DFT results

## RuNiAl<sub>2</sub> intermetallic in P4/mmm
PET-OMat-S (machine-learned potential) results
lowest q = 0 optical phonon frequency ν<sub>opt</sub> (minus sign if imaginary): 160.7 cm-1

## LuScNi<sub>2</sub>Sb<sub>2</sub> (lutetium scandium nickel antimonide) in R3m
DFT-PBE results
remark: doubtful: the gap is so narrow that the bands may be inverted
hole effective mass m<sub>h</sub>* harmonically averaged over directions: 0.301 m0

## BAs in P6<sub>3</sub>/mmc, freestanding sheet, 1 layer
rev-vdW-DF2 results
E<sub>vac</sub> − E<sub>VBM</sub>: 5.06 eV

## (100)-oriented ordered Mg<sub>0.5</sub>Zn<sub>0.5</sub>O surface in Ama2, 14.8 Å film
rigid-ion Morse (force field) results
specific surface energy: 1.34 J/m^2

## HfSeTe in P3m1, freestanding sheet, 2 layers
DFT (LDA) results
electron work function: 5.16 eV

## IrCu<sub>5</sub>Al<sub>6</sub> intermetallic in Pmmm
DFT (LDA) results
electronic density of states near the Fermi level (within about 0.4 eV): 0.236 states/eV per atom

## VWCN in R3m
DFT-PBE results
mean atomic volume: 9.9 A^3/atom

## K<sub>3</sub>B<sub>2</sub>Ta<sub>3</sub>O<sub>12</sub> in P-62m
B3LYP results
theoretical E<sub>g</sub>: 4.50 eV
observed: band gap = 4.1 eV (powder, solid-state synthesis, later study)

## zinc-blende CdSe in F-43m
DFT (r2SCAN) results
mean atomic volume: 28.8 A^3/atom
observed: CdSe (P63mc): volume = 28.05 Å³/atom (diffraction)

## half-Heusler LiZnP
DFT-PBE results
a: 5.749 Å
crystallographic density D<sub>x</sub>: 3.610 g cm⁻³
⟨d<sub>NN</sub>⟩: 2.490 Å
average distance d<sub>avg</sub> from Zn to the 4 nearest atoms: 2.490 Å
observed: a = 5.78 Å (antifluorite type)

## HfZrTi2Si8 in Cm, Ta substituting for Ti, 25% Ta
r2SCAN+D3(BJ)-ATM results
electronic density of states near the Fermi level (within about 0.4 eV): 0.293 states/eV per atom

## Y3Se2S in Immm
DFT-PBEsol results
electronic density of states near the Fermi level (within about 0.4 eV): 0.442 states/eV per atom
unscreened plasma energy averaged over polarisation directions: 5.294 eV
ρ<sub>0λ</sub> averaged over transport directions: 13.59 10⁻¹⁶ Ω m²
energy relative to the composition-weighted average of YS and YSe in their Fm-3m forms: 2.801 meV per atom